We ran DFT (r2SCAN) on Nb and found that its E_coh is 6.43 eV atom⁻¹. Measurements on it find a cohesive energy of 7.57 eV per atom.

We ran DFT-PBEsol on orthorhombic CsB3O5 (No. 19) and found that its length of lattice vector a is 5.826 Å, its length of lattice vector b is 8.402 Å and its unit-cell parameter c is 10.018 Å. Experiment gives it a = 6.18, b = 8.48, c = 9.17 Å (diffraction, on the paper's own axes).

We ran PBE+D3 on hexagonal Pr3Ga3Ge2O10S3 (No. 190) and found that its formation enthalpy is -2.16 eV atom⁻¹.

We ran vdW-DF3-opt2 on schafarzikite (FeSb2O4) (remark: in its own antiferromagnetic order) and found that its magnetization M is 0.00 Bohr magnetons per atom.

We ran revTPSS on siderite (FeCO3) (No. 167) and found that its Fe spin moment is 3.35 μ_B. When FeCO3 (R-3c) is measured, the ordered moment is 5 μB (calcite type, for Fe, neutron diffraction).

When tetragonal NiTa2O6 (No. 136) is calculated with r2SCAN+rVV10 (remark: in its own antiferromagnetic order), the magnetization M is 0.00 Bohr magnetons per atom.

When rock-salt CaS (No. 225) is calculated with r2SCAN+D4, the length of lattice vector a is 5.679 Å. Experimentally, CaS (Fm-3m) has a = 5.683 Å (cubic).

When antifluorite Na2S (Fm-3m) is calculated with vdW-DF-cx, the length of lattice vector a is 6.565 Å. In experiments on it, a = 6.537 Å (anti-fluorite, 298 K).